Calculated properties

Compound & Symmetry & Case & Theory & Remark & Result & experiment \\
\hline
spinel ZnGa2O4 & #227 & - & DFT-PBEsol & - & lattice parameter a 8.350 Å & a = 8.323 Å (spinel) \\
X2-Y2SiO5 & - & - & DFT-r2SCAN & of the electrons alone, at long wavelengths & refr. index 1.81; linear birefringence 0.0278 & refractive index 1.8 (at 420 nm, at emission peak wavelength) \\
chalcopyrite ZnGeAs2 & #122 & - & revPBE & - & C33 88.1 GPa; C44 46.5 GPa; C66 45.3 GPa & - \\
AgAsSe2 & R-3m & - & MS2 & - & V/N 21 Å³ per atom & volume 22.54 Å³/atom (diffraction) \\
wurtzite CdS & P63mc & - & revPBE+D3 & - & enthalpy of formation -0.6 eV atom⁻¹ & formation enthalpy -144 kJ/mol (298 K) \\
Ba3Er2P4S16 & #60 & on the r2SCAN structure & G0W0 from r2SCAN & 4f levels left out & theoretical E_gap 4.2 eV & - \\
La2Ti2O7 & #4 & - & r2SCAN0 & - & enthalpy of formation -3.7 eV atom⁻¹ & - \\
Ba2YInTe5 & #36 & - & BEEF-vdW & - & V/N 38 Å³ per atom & volume 35.49 Å³/atom (153 K, diffraction) \\
TiCl4 & P21/c & - & rev-vdW-DF2 & - & theoretical lowest direct bandgap 3.25 eV & - \\
K2SiO3 & #14 & - & optB86b-vdW & - & V/N 17 Å³ per atom & volume 16.80 Å³/atom (diffraction) \\
Ag2WO4 & #34 & - & r2SCAN+rVV10 & the highest of several in any direction & zone-center LO phonon frequency 895 cm^-1 & - \\
hexagonal ReB2 & - & - & vdW-DF-cx & - & C33 1030 GPa; C44 268 GPa; C66 241 GPa & C33 1023 GPa (hexagonal ReB2 type, 295 K, resonant ultrasound spectroscopy), C44 269 GPa (hexagonal ReB2 type, 295 K, resonant ultrasound spectroscopy), C66 241 GPa (hexagonal ReB2 type, 295 K, resonant ultrasound spectroscopy) \\
Ni3V2O8 & Cmce & - & revPBE+D3 & D3 may have made this false & bulk modulus K 142 GPa & bulk modulus 139 GPa (orthorhombic, kagome staircase, 298 K, third-order Birch-Murnaghan fit, hydrostatic data to 7.6 GPa, high-pressure powder XRD) \\
CuSe3Br & #53 & - & r2SCAN, at 300 K with vibrations & - & V/N 27 Å³ per atom & volume 24.80 Å³/atom (diffraction) \\
Bi3(TeO6)(BO3) & P63 & - & r2SCAN+rVV10 & - & theoretical lowest direct bandgap 3.37 eV & - \\
carobbiite (KF) & - & - & DFT (LDA) & - & static dielectric constant ε0 5 & static permittivity 5.46 \\